Computed values

According to HSE12, ZnInAlSeTe3 (P1) has a V/N of 30.8 Å^3/atom.
According to PBEsol, baddeleyite-type TaNO (+1% biaxial strain parallel to (001)) has a lowest zone-centre optic mode frequency (negative when imaginary) of 125.9 cm-1, an average ε_∞ of 8.865 and a long-wavelength index of refraction (isotropic average) of 2.977.
According to HSE06, Fe3GaSi2 (P6/mmm) has a density of states within about 0.4 eV of the Fermi energy of 0.270 states/eV per atom and a maximum local spin moment of 2.622 Bohr magnetons.
According to r2SCAN+rVV10+SOC, LaInSe2 (R3m) has a V/N of 31.5 Å^3/atom.
According to SevenNet-0 (machine-learned potential), BaCuZnSn (R3m) (remark: without LO-TO splitting) has a highest optical phonon frequency at Γ of 149 cm-1.
According to r2SCAN+D3(BJ)-ATM, Rb2TlSbO4 (Imm2) has a V/N of 21.8 Å^3/atom.
At the PET-OMat-S (machine-learned potential) level, ScSnIO6 (P312) (+1.2% biaxial strain parallel to (0001)) shows a V/N of 14.9 Å^3/atom.
According to PBEsol, CrZnAl2 (I-4m2) has an elastic constant C13 of 65.65 GPa, an elastic constant C33 of 273.7 GPa, an elastic constant C44 of 104.5 GPa, an isotropic Poisson ratio (VRH) of 0.231, a longitudinal wave velocity of the polycrystalline aggregate of 6.950 km/s and a polycrystalline transverse sound velocity of 4.109 km/s.
According to PBEsol, SbSAt (P21/m) has an enthalpy of formation of -0.36 eV per atom.
According to SOGGA, Rb2K2AuICl2 (P2/m) (remark: doubtful: it includes the strain energy of another functional's geometry) has a mixing energy relative to Rb4AuICl2 and K4AuICl2 in the P2/m structure of 8.618 meV atom⁻¹.
According to r2SCAN, fluorite-type PtSn2 (+2% biaxial strain parallel to (111)) (remark: without LO-TO splitting) has a highest optical phonon frequency at Γ of 143 cm-1.
According to PET-MAD-S 1.6 (machine-learned potential), Sc4S4TeSe (C2/m) has a Hill shear modulus of 33.54 GPa, a Hill Young's modulus E_H of 83.05 GPa, an isotropic Poisson ratio (VRH) of 0.238, a longitudinal wave velocity of the polycrystalline aggregate of 5.251 km/s, a polycrystalline transverse sound velocity of 3.078 km/s and an elastic-constant Debye temperature T_D of 351.5 K.
At the rMS-RPBEl level, LiZrNO (P-6m2) shows an enthalpy of formation of -1.96 eV per atom.
According to PET-OMat-S (machine-learned potential), Sr3Al2As3P (C2) (-2.4% [100] uniaxial strain) has an elastic strain energy of 3.503 meV atom⁻¹ and a uniaxial stress (tension positive) of -1.714 GPa.
According to rVV10, Nb2CSeTe (Cm) has a V/N of 19.1 Å^3/atom.
According to RS-DDH, AgI (P-3m1) has a calculated E_g (direct) of 3.122 eV. As measured, AgI (wurtzite, P63mc) has a band gap of 2.8 eV (300 K).
At the BLYP level, Au5Tl (Cmmm) shows a V/N of 20.5 Å^3/atom.
At the SevenNet-l3i5 (machine-learned potential) level, MnNi5Sn2N2 (I4/mmm) shows a bulk modulus B_0 of 156 GPa.
According to r2SCAN, Fe9SnSi2 (Immm) (remark: doubtful) has an enthalpy of formation of -0.07 eV per atom.
At the r2SCAN level, Sr2PdGa3 (P-6m2) shows a cell parameter a of 4.328 Å, a unit-cell parameter c of 9.340 Å, a crystallographic density D_x of 5.380 g/cc and an average nearest-neighbour interatomic distance of 2.791 Å.
According to PBEsol, zincblende ZnS (F-43m) ([110], [001] shear strain component = +2.25%) has a static k value of 9.0. As measured, unstrained ZnS (F-43m) has a static permittivity of 8.37 (300 K).
According to AM05, Fe3PbSb2 (P-6m2) (remark: doubtful: it includes the strain energy of another functional's geometry) has an enthalpy of formation of 0.22 eV per atom.
According to HSE06+D3(BJ), Ta2Se (P4/nmm) has a V/N of 17.3 Å^3/atom. Experiment gives Ta2Se (P4/nmm) a volume of 18.67 Å³/atom (diffraction).
At the LDA level, PbZn3Hg2S5Se (Cm) shows a V/N of 22.5 Å^3/atom.